Zn2(SeO3)F2 (Pnma): theory against experiment

Volume
- calculated, DFT-r2SCAN: 12.02 Å³/atom
- calculated, DFT-HSE06: 12.28 Å³/atom
- lab: 12.00 Å³/atom (153 K, diffraction)